Computed values

Compound	Symmetry	System	Functional	Remark	Result	measured
MnSe	P6₃mc, no. 186	(10-10) slab, 14.3 Å thin film	HSE	not the ground state	ionization potential 5.4 eV	-
SbTe₅	P2/m, no. 10	phosphorus-on-antimony substitution (PSb), site fraction 1/4	GGA-PBEsol	doubtful: it relaxed to a cell whose proportions differ from the given one's by over 8%	energy of substitution 0.8 eV	-
Pd₃In	P6₃/mmc, no. 194	-	GGA-PBEsol	-	elastic stiffness constant C33 281.0 GPa; elastic stiffness constant C44 40.87 GPa; Poisson's ratio νH in the Hill approximation 0.383; polycrystalline longitudinal sound velocity 4.477 km/s; transverse acoustic velocity vT in polycrystalline form 1.951 km/s; elastic Debye temperature θD 262.1 K	-
VNiGa	P6₃/mmc, no. 194	(10-10) slab, 10.7 Å thin film	r²SCAN+SOC	-	DOS within ~0.2 eV of EF 0.900 states/eV per atom	-
InGa₃As₂Sb₂	Cm, no. 8	tin-on-arsenic substitution (SnAs) (next to 3 Ga and 1 In), with 12.5% tin	HSE	-	calculated widest band gap in the vicinity of the Fermi level 0.527 eV; calculated HOMO-LUMO energy gap ΔEHL 0.000 eV	-
Pt₃NiO₈	R-3m, no. 166	2D form, thickness of 2 layers	rVV10	-	E_vac − E_CBM 6.8 eV	-
CrIr₂	Cmcm, no. 63	(001) slab, 6.4 Å thin film	HSE	doubtful: it includes the strain energy of another functional's geometry	surface energy γ 2.8 J/m^2	-
kesterite Cu₂ZnSnSe₄	I-4, no. 82	-	N12-SX	doubtful	calculated widest band gap in the vicinity of the Fermi level 0.765 eV	band gap 1.0 eV (kesterite, approximate value)
SnSSe	C2, no. 5	neutral tin-on-selenium antisite (SnSe), pure-element reservoirs, 36-atom supercell	MS0	doubtful: it includes the strain energy of another functional's geometry	E_f 1.1 eV	-
Sn₄S₅	I4/m, no. 87	neutral tin vacancy (VSn), 36-atom simulation cell	HISS	-	DOS within ~0.4 eV of EF 0.252 states/eV per atom	-
Ti₆ZnBi	Pm-3, no. 200	indium-on-bismuth substitution (InBi), site fraction 1/4	GGA-PBEsol	-	energy of substitution -0.1 eV	-
Bi₂O₂Te	I4/mmm, no. 139	selenium-on-tellurium substitution (SeTe), site fraction 1/5	SCAN+rVV10	doubtful: it includes the strain energy of another functional's geometry	energy of substitution -0.4 eV	-
Sc₆Fe₃Zn₃BC₂	C2/m, no. 12	-	r²SCAN	-	crystallographic density Dx 4.835 g/cm^3; mean nearest-neighbour (NN) spacing 2.217 Å; cell length a 9.755 Å; cell length b 6.473 Å; lattice constant c 7.434 Å; lattice angle β of the conventional cell 102.1 deg	-
FeCo7Ni4	Cm	Mn substituting for Ni (next to 3 Co, 2 Fe and 7 Ni), 1 in 12	GGA-PBEsol	-	DOS within ~0.4 eV of EF 1.151 states/eV per atom; electron spin polarization in an energy window around EF -47.99 %; net spin magnetic moment per cell 51.46 μB; maximum local spin moment 2.779 μB	-
In4Al2N3P3	Cm	neutral N vacancy (2-fold site), 36-atom cell	r²SCAN+SOC	-	DOS within ~0.4 eV of EF 0.128 states/eV per atom	-
Ta₉Nb₂	C2/m, no. 12	(100) slab, 7.7 Å thin film	rev-vdW-DF2	-	DOS within ~0.2 eV of EF 1.221 states/eV per atom	-
Mg₂PdBi	P4/mmm, no. 123	(110) slab, 7.0 Å thin film	MS-PBEl	-	DOS within ~0.2 eV of EF 0.282 states/eV per atom	-
Ti₃WAl₂C₂	P3m1, no. 156	molybdenum-on-titanium substitution (MoTi) (site 2 of 3), site fraction 1/12	r²SCAN+SOC	-	DOS within ~0.4 eV of EF 0.415 states/eV per atom	-
Hf₂TiIrO₈	Cmm2, no. 35	(010) slab, 10.1 Å thin film	HSE	-	electron work function 5.9 eV	-
KBaBi	-	thin (11-20)-oriented layer, approx. thickness 12 Å, Rb instead of the outermost K	GGA-PBEsol	-	electron work function 2.6 eV	-
thortveitite (Sc₂Si₂O₇)	-	-	HSE	-	calculated widest band gap in the vicinity of the Fermi level 6.472 eV; calculated HOMO-LUMO energy gap ΔEHL 6.472 eV	-
Mn₈Co	I4/mmm, no. 139	(101) slab, 12.5 Å thin film	GGA-PBEsol	doubtful	surface energy γ 3.4 J/m^2	-
FeSi₂	Cmce, no. 64	-	vdW-DF2	-	calculated widest band gap in the vicinity of the Fermi level 0.609 eV; calculated HOMO-LUMO energy gap ΔEHL 0.609 eV	band gap 0.81 eV (beta (orthorhombic), single crystal, 4 K, optical transmission)
YScPt	P-62m, no. 189	-	SCAN+rVV10	-	calculated energy gap 0.0 eV	-